Computed values

Crystal & Symmetry & System & Functional & Computed E$_{gap}$ [eV] & observed \\
\hline
rhombohedral Cs$_{3}$WO$_{3}$F$_{3}$ & R3, no. 146 & - & r2SCAN meta-GGA & 5.07 & - \\
monoclinic GdLaO$_{2}$ & C2/m, no. 12 & - & HSE06 hybrid DFT & 0.00 & - \\
rhombohedral CaSe & R3m, no. 160 & - & GW (G0W0@HSE06) & 4.06 & CaSe (NaCl structure, Fm-3m): band gap 3.85 eV (2 K, indirect, X-Gamma) \\
tetragonal PbGeO$_{4}$ & I4$_{1}$md, no. 109 & using the SnGeO$_{4}$ cell parameters & r2SCAN+rVV10 & 1.29 & - \\
rhombohedral B$_{2}$NP & R3m, no. 160 & +3% equibiaxial strain in (10$\bar{1}$0) & HSE06 hybrid DFT & 0.74 & - \\
orthorhombic NaCd$_{2}$GaSe$_{2}$S$_{2}$ & Fmm2, no. 42 & - & N12 & 1.46 & - \\
tetragonal Hf$_{2}$MnRh & P4/mmm, no. 123 & uniaxial strain ∥ [110]: +1.6% & HSE06 hybrid DFT & 0.00 & - \\
rhombohedral KYTe$_{2}$ & R$\bar{3}$m, no. 166 & - & HSE06 hybrid DFT & 2.02 & - \\
tetragonal K$_{2}$AlH$_{5}$ & P4/mmm, no. 123 & - & GW (G0W0@HSE06) & 5.07 & - \\
rhombohedral MgCN$_{2}$ & R$\bar{3}$m, no. 166 & uniaxial strain ∥ [11$\bar{2}$0]: -1% & DD-r2SCANH & 6.39 & - \\
trigonal BaLaCd$_{2}$Zn$_{2}$ & P$\bar{3}$m1, no. 164 & - & BLYP & 0.00 & - \\
rhombohedral ordered AlP$_{0.875}$As$_{0.125}$ & R3m, no. 160 & - & DD-RSH-CAM & 2.12 & - \\
tetragonal Rb$_{2}$MnSnS$_{4}$ & I$\bar{4}$2m, no. 121 & - & PBEsol+DMFT & 2.63 & - \\
orthorhombic Hf$_{4}$N & Cmmm, no. 65 & using the Ti$_{4}$N cell parameters & HSE12s & 0.00 & - \\
SnSiGe2 & P3m1 & +3% uniaxial strain along [1-100] & r2SCAN meta-GGA & 0.00 & - \\
orthorhombic Mg$_{3}$S$_{2}$Se & Immm, no. 71 & - & HSE06 hybrid DFT & 3.24 & - \\
4H-SiC & - & at a pressure of 5 GPa & LDA (VWN) & 2.18 & SiC (4H, P63mc) at ambient pressure: band gap 3.26 eV (300 K) \\
rhombohedral CdZr$_{2}$N & R$\bar{3}$m, no. 166 & - & HISS & 0.00 & - \\
HfRh2Cu & Fm-3m & - & r2SCAN meta-GGA & 0.00 & - \\
orthorhombic ordered Ba$_{0.5}$Sr$_{0.5}$O$_{2}$ & Cmmm, no. 65 & -1% equibiaxial strain in (100) & DFT-LDA & 2.19 & - \\
HfZr2TiO8 & Imm2 & - & HSE12 & 4.68 & - \\
rhombohedral GaS & R$\bar{3}$m, no. 166 & uniaxial strain ∥ [0001]: -1% & GW (G0W0@HSE06) & 2.68 & GaS (3-layer polytype, R-3m): band gap 2.55 eV (film, room-temperature photoluminescence) \\
orthorhombic GaTaO$_{4}$ & Cmmm, no. 65 & - & revTPSS & 2.06 & GaTaO4 (P2/c): band gap 4.61 eV (powder, diffuse reflectance) \\
trigonal BaBi$_{2}$O$_{6}$ & P$\bar{3}$1m, no. 162 & using the SrBi$_{2}$O$_{6}$ cell parameters & r2SCAN meta-GGA & 1.96 & unstrained BaBi2O6 (P-31m): band gap 2.6 eV (powder, 295 K, diffuse reflectance) \\